DFT results

Task: estimate the PET-OMAD-S (machine-learned potential) result for Ag1 Ba1 Bi1 Sr1 (F-43m) (+4.5% (111) biaxial strain) (remark: without LO-TO splitting).
Answer: top optical phonon 102 cm⁻¹

Q: What does PET-OMat-S (machine-learned potential) give for Ir1 Mo1 Pt1 W1 (Pmmm) (remark: without LO-TO splitting)?
A: The top optical phonon is 180 cm⁻¹.

Q: What does DFT (r2SCAN) give for YbNi2Si2 (I4/mmm) (-1.5% biaxial strain in the (100) plane) (remark: without LO-TO splitting)?
A: The top optical phonon is 403 cm⁻¹.

Q: What does BLYP give for AlB2-type CaSi2 (pressurized to 5 GPa) (remark: without LO-TO splitting)?
A: The top optical phonon is 405 cm⁻¹.
Measurements on CaSi2 (layered Zintl phase, R-3m) at ambient pressure find a highest zone-centre phonon of 415 cm⁻¹ (powder, Raman spectroscopy).

Task: estimate the DFT (r2SCAN) result for Hg1 Sc8 Zn1 Zr2 (I4/mmm) (uniaxial [110] strain of +1%) (remark: without LO-TO splitting).
Answer: top optical phonon 221 cm⁻¹

Task: estimate the DFT (r2SCAN) result for monoclinic Cu2GeS3 (+0.75% (001) biaxial strain) (remark: without LO-TO splitting).
Answer: top optical phonon 391 cm⁻¹

Q: What does Stillinger-Weber (force field) give for S4 Te1 Zn5 (I-4) (remark: without LO-TO splitting)?
A: The top optical phonon is 453 cm⁻¹.

Q: What does CHGNet 0.3.0 (machine-learned potential) give for Ni2 Re1 (Cmcm) (remark: without LO-TO splitting)?
A: The top optical phonon is 234 cm⁻¹.

Task: estimate the DFT (PBEsol) result for As1 Ga1 In1 N1 (Pm) (remark: without LO-TO splitting).
Answer: top optical phonon 526 cm⁻¹

Q: What does MACE-MPA-0 (machine-learned potential) give for Mo2 Si6 Ta1 (C222) (remark: without LO-TO splitting)?
A: The top optical phonon is 406 cm⁻¹.

Task: estimate the DFT (PBEsol) result for Ca2 La1 O6 Ta1 (C2/m) (remark: without LO-TO splitting).
Answer: top optical phonon 762 cm⁻¹

Q: What does DFT (r2SCAN) give for As1 Br1 Sr2 (R-3m) (+2.4% (0001) biaxial strain) (remark: without LO-TO splitting)?
A: The top optical phonon is 149 cm⁻¹.

Q: What does hybrid DFT (HSE06) give for O6 Pb1 Sn1 Ti2 (R3m) (remark: doubtful: the cells may differ in a second way, such as a distortion that only some of them made, so their differences needn't come from the stated change; without LO-TO splitting)?
A: The top optical phonon is 826 cm⁻¹.

Q: What does PET-OMAD-S (machine-learned potential) give for CrVO4-type GaPO4 (remark: without LO-TO splitting)?
A: The top optical phonon is 1135 cm⁻¹.

Task: estimate the PET-OMat-S (machine-learned potential) result for Si4 Sn1 (I-4m2) (remark: without LO-TO splitting).
Answer: top optical phonon 463 cm⁻¹

Q: What does DFT (r2SCAN) give for Cs2 Mg2 P1 Sb1 (P4mm) (remark: without LO-TO splitting)?
A: The top optical phonon is 294 cm⁻¹.